DFT results

Crystal & Symmetry & System & Method & Remark & Result & experiment \\
\hline
In$_3$AlO$_6$ & R3, no. 146 & - & LDA & - & atomic volume 11.3 Å^3/atom & - \\
YRu2Si2 & I4/mmm & at 12 GPa & PBE & - & atomic volume 15.7 Å^3/atom & - \\
TaNbBi$_2$ & C2, no. 5 & - & PBE & - & crystal density 12.35 g/cm³; average nearest-neighbor distance ⟨d$_{NN}$⟩ 2.885 angstrom; length of lattice vector a 5.438 angstrom; cell length b 12.59 angstrom; c lattice constant 8.588 angstrom; ∠(a, c) of the conventional cell 108.3 degrees & - \\
GeSi$_3$ & P2/m, no. 10 & - & PBE & - & atomic volume 21.3 Å^3/atom & - \\
W$_2$Mo$_2$Ge$_3$Si$_5$ & Pm, no. 6 & +2% uniaxial strain along [010] & LDA & doubtful: the average over energy may be far from the value at the Fermi level itself, and can even change the other way & N(E) within ~0.4 eV of E$_F$ 0.171 states/eV per atom & - \\
LiVS$_2$ & C2/m, no. 12 & - & PBEsol & - & atomic volume 14.5 Å^3/atom & LiVS2 (P-3m1): volume = 15.19 Å³/atom (diffraction) \\
TaW6 & I4/mmm & -0.75% biaxial strain in the (001) plane & GFN1-xTB (tight binding) & - & atomic volume 16.7 Å^3/atom & - \\
TaNb5N6 & P-6m2 & - & r2SCAN & - & calculated energy band gap 0.00 eV & - \\
Ta$_4$BC & P4/mcc, no. 124 & - & r2SCAN & - & atomic volume 13.2 Å^3/atom & - \\
zinc-blende GaAs & F-43m & - & LDA & - & atomic volume 22.2 Å^3/atom & volume = 22.59 Å³/atom (diffraction) \\
TaMo & Cmmm, no. 65 & - & PBEsol & - & lowest optical-branch frequency at the BZ center (negative for an imaginary mode) 173.7 cm^-1 & - \\
51R-SiC & - & +1.6% biaxial strain in the (0001) plane, other dimensions held & PBE & - & average nearest-neighbor distance ⟨d$_{NN}$⟩ 1.907 angstrom; smallest first-neighbour distance of silicon 1.904 angstrom; maximum first-shell bond length around silicon 1.921 angstrom & - \\
TaMo$_3$S$_6$Te$_2$ & P$\bar{6}$m2, no. 187 & - & LDA & doubtful: it includes the strain energy of another functional's geometry & E$_f$ -0.89 eV per atom & - \\
Mo$_2$Co$_3$Ni$_3$ & Pmmm, no. 47 & - & PET-OMat-S (machine-learned potential) & - & G$_{VRH}$ 101.6 GPa; E$_{Hill}$ 266.0 GPa & - \\
Mg$_5$S$_4$Se & Cm, no. 8 & - & PBEsol & - & CBM effective mass 0.24 m0 & - \\
Ge$_2$Sn & P3m1, no. 156 & - & LDA & - & N(E) within ~0.4 eV of E$_F$ 0.152 states/eV per atom & - \\
LiFePO4 & I-4 & spins ferromagnetic & PBE & - & atomic volume 12.4 Å^3/atom & LiFePO4 (Pnma): volume = 10.41 Å³/atom (293 K, diffraction) \\
high quartz (SiO$_2$) & - & - & PBEsol & - & energy difference ΔE with respect to the P3121 phase 5.43 meV per atom & - \\
Cd3GaC & Pm-3m & - & PBE & - & crystal density 6.866 g/cm³; average nearest-neighbor distance ⟨d$_{NN}$⟩ 2.524 angstrom; length of lattice vector a 4.662 angstrom; mean distance between the cadmium site and the 2 closest atoms 2.331 angstrom & - \\
CaHfO$_2$S & P4/mmm, no. 123 & - & r2SCAN & - & calculated energy band gap 2.64 eV & - \\
Bi$_4$SbO$_4$I & C2/m, no. 12 & - & LDA & - & N(E) within ~0.2 eV of E$_F$ 0.086 states/eV per atom & - \\
WTiO$_4$ & Cmmm, no. 65 & -1.5% biaxial strain in the (001) plane & PBEsol & - & length of lattice vector a 6.528 angstrom; cell length b 6.755 angstrom; c lattice constant 2.878 angstrom; crystal density 7.738 g/cm³; average nearest-neighbor distance ⟨d$_{NN}$⟩ 1.953 angstrom; smallest first-neighbour distance of titanium 1.954 angstrom & - \\
In2ScAlN4 & I-4 & - & PBEsol & - & calculated energy band gap 1.67 eV & - \\
GaS & - & sheet & PBE+D3 & - & conduction band minimum below the vacuum level 3.84 eV & - \\
MgZnO$_2$ & Pmn2$_1$, no. 31 & - & SevenNet-0+D3(BJ) (machine-learned potential) & - & lowest optical-branch frequency at the BZ center (negative for an imaginary mode) 111.5 cm^-1 & - \\
SrPbCrNbO$_6$ & F$\bar{4}$3m, no. 216 & - & PBE0 & - & calculated energy band gap 3.97 eV & - \\
fcc Cu & - & - & AM05 & - & atomic volume 11.3 Å^3/atom & volume = 11.58 Å³/atom (diffraction) \\
K$_3$Li$_3$PAs & R3m, no. 160 & - & PBEsol & - & atomic volume 26.8 Å^3/atom & - \\
WSSe & - & sheet & PBEsol+SOC & doubtful & conduction band minimum below the vacuum level 3.41 eV & - \\
WMoSe4 & P-6m2 & - & PBE0@PBE & - & calculated smallest direct gap 2.611 eV & WMoSe4 (alloy, P63/mmc): smallest direct gap = 1.56 eV (optical absorption at room temperature) \\
HgCuAs & P4/nmm, no. 129 & at 1.5 GPa & PBEsol & - & atomic volume 17.5 Å^3/atom & - \\
LaFeO$_3$ & R$\bar{3}$c, no. 167 & spins alternating (0001) planes & PBEsol & doubtful & total energy with respect to the ferromagnetically initialised solution 73.84 meV per Fe atom & - \\